When Ba3Ca4H12BrCl in No. 107 is calculated with r2SCAN, the formation energy is -0.91 eV per atom.
When Sr2GeO4 in No. 139 is calculated with r2SCAN+rVV10, the formation energy is -2.75 eV per atom.
We ran r2SCAN on Ti2V2Mo6ZnGe3C8 in No. 39 and found that its formation energy is -0.34 eV per atom.
We ran r2SCAN on Zn3(AsO4)2 in No. 146 and found that its formation energy is -1.50 eV per atom.
We ran r2SCAN on KBaBi2Nb3O12 in Cm and found that its formation energy is -2.55 eV per atom.
When Mo2NiRu in No. 139 is calculated with r2SCAN, the formation energy is 0.01 eV per atom.
When Rb2LaPd5As2 in Cmcm is calculated with r2SCAN, the formation energy is -0.68 eV per atom.
We ran r2SCAN on Rh2ZnTe in Fm-3m and found that its formation energy is -0.13 eV per atom.
When Sr8Bi3SbTe2 in C2 is calculated with r2SCAN+rVV10, the formation energy is -1.43 eV per atom.
When MgS in No. 83 is calculated with r2SCANh, the formation energy is -1.66 eV per atom. As measured, MgS (cubic, Fm-3m) has a formation enthalpy of -345.6 kJ/mol (298 K).
We ran r2SCAN+rVV10 on PdS2 in No. 227 and found that its formation energy is -0.23 eV per atom. As measured, PdS2 (Pbca) has a formation enthalpy of -19.4 kcal/mol (298 K).
When BaTi2O5 in No. 5 is calculated with HSE06, the formation energy is -3.24 eV per atom.
We ran r2SCAN+rVV10 on PbGe2O6 in No. 162 and found that its formation energy is -1.62 eV per atom.
We ran HSE06 on Li4TaNb3O12 in No. 146 and found that its formation energy is -2.69 eV per atom.
We ran r2SCAN on Ca2Hg3CdO6 in P63/mcm and found that its formation energy is -1.56 eV per atom.
When MgAl2Te3Se in No. 39 is calculated with r2SCAN+rVV10, the formation energy is -0.76 eV per atom.
When AgCuSiSe3 in Cc is calculated with r2SCAN+rVV10, the formation energy is -0.31 eV per atom.
We ran r2SCAN on Ti2TaW2C5 in P63/mmc and found that its formation energy is -0.62 eV per atom.
We ran r2SCAN on MgPdBr6 in No. 163 and found that its formation energy is -0.84 eV per atom.
We ran r2SCAN on Ca8In2O11 in No. 2 and found that its formation energy is -2.86 eV per atom.
We ran r2SCAN on calcium ferrite-type MgAl2O4 and found that its formation energy is -3.18 eV per atom. Experimentally, MgAl2O4 (Fd-3m) has a formation enthalpy of -2299 kJ/mol (298 K, NIST-JANAF thermochemical tables).
When LuWO5 in No. 15 is calculated with r2SCAN+U, the formation energy is -2.50 eV per atom.
We ran HSE06 on CuIn2PS2 in I-4m2 and found that its formation energy is -0.52 eV per atom.
We ran r2SCAN on GeS in No. 113 and found that its formation energy is -0.20 eV per atom. Experiment gives GeS (orthorhombic, Pnma) a formation enthalpy of -69 kJ/mol.